DFT results

| formula | symmetry | system | theory | calculated energy band gap [eV] | measured |
|---|---|---|---|---|---|
| ZrB12 (zirconium dodecaboride) | Fm-3m | (001)-oriented surface, 7.4 Å slab | HSE | 0.00 | bulk ZrB12 (Fm-3m): band gap = 0 eV (a metal, no gap) |